Computed values

crystal & space group & system & method & result & expt. \\
\hline
Ni3In2S2 shandite & - & - & DFT-PBE & lattice constant a 5.437 Å; unit-cell edge length c 13.64 Å & a = 5.365, c = 13.541 Å (powder XRD) \\
In5NAs4 & No. 160 & - & DFT-PBE & calculated E_gap 0.00 eV & - \\
BN (boron nitride) & No. 42 & two-dimensional crystal, 3L & DFT (LDA) & calculated lowest direct bandgap 4.043 eV & BN (hexagonal (layered), P63/mmc): smallest direct gap 6.42 eV (film, 300 K, photocurrent excitation spectroscopy) \\
NaNO2 & Imm2 & (100) surface, 7.1 Å film & HSE06@PBE & calculated E_gap 4.41 eV & bulk NaNO2 (Imm2): optical gap 3.14 eV (293 K) \\